DFT (LDA) predicts that Sc2Ge2S5 (P-3m1) has a CBM effective mass of 0.36 m₀.
HSE06@PBE predicts that Cd2MgO3 (P3m1) (at 16 GPa) has a computed energy band gap of 1.5 eV.
GW (G₀W₀@PBE) predicts that TiSrO3 (P4mm) has a computed lowest direct band-gap energy E_dir of 3.937 eV. In experiments on TiSrO3 (cubic perovskite, Pm-3m), the smallest direct gap is 3.77 eV (single crystal, 300 K, spectroscopic ellipsometry).
HSE06@PBE predicts that MoWSe4 (P-6m2) (+2% biaxial strain in the (0001) plane) has a computed lowest direct band-gap energy E_dir of 1.556 eV. When unstrained MoWSe4 (alloy, P63/mmc) is measured, the smallest direct gap is 1.6 eV (80 K, reflectance).
r2SCAN0 gives ZnMg2O3 (Immm) a computed energy band gap of 5.7 eV.
HSE06@PBE predicts that Ge3Si3N8 (P-6) (-3% uniaxial strain along [11-20], other dimensions held) has a computed lowest direct band-gap energy E_dir of 5.037 eV.
DFT-PBEsol gives Cs2PbZnBr6 (P4/mmm) a computed lowest direct band-gap energy E_dir of 1.839 eV.
DFT-PBEsol gives Li2TaNbO6 (R-3) (at 8 GPa) (remark: doubtful: the k-points may have missed a band edge, or a crossing of bands) a computed energy band gap of 3.0 eV.
DFT-PBEsol predicts that Mo2WSi6 (C222) (+0.75% biaxial strain in the (010) plane) has a distance from W to its farthest first-shell neighbor of 2.649 Å and an out-of-plane strain ε⊥ for the (010) orientation of -0.351 %.
DFT-PBE gives Fe (Fm-3m) (remark: doubtful) a volume of 10 Å³ per atom. Experimentally, Fe (Fm-3m) has a volume of 11.58 Å³/atom (diffraction).
SevenNet-0 (machine-learned potential) gives Pb3S2Se (P-3m1) (-0.75% uniaxial strain along [0001]) a volume of 28 Å³ per atom.
DFT-r2SCAN predicts that ilmenite-type ZnSiO3 (R-3) has a computed energy band gap of 4.3 eV.
PBE+D3(BJ) predicts that SbTaC2 (R3m) has a hole effective mass (harmonic mean over directions) of 0.550 m₀.
DFT (LDA) predicts that Sn2HfGeO8 (Pmmm) (remark: doubtful: it includes the strain energy of another functional's geometry) has an E_f of -2.4 eV/atom.
DFT-r2SCAN gives InGa3Sb4 (P3m1) (remark: doubtful: it includes the strain energy of another functional's geometry) an E_f of -0.2 eV/atom.
DFT-PBE predicts that SnGe3 (P-4m2) (+2% biaxial strain in the (100) plane, other dimensions held) has a mean nearest-neighbour distance of 2.598 Å, a shortest Sn–X distance (X in the first shell) of 2.686 Å and a distance from Sn to its farthest first-shell neighbor of 2.698 Å.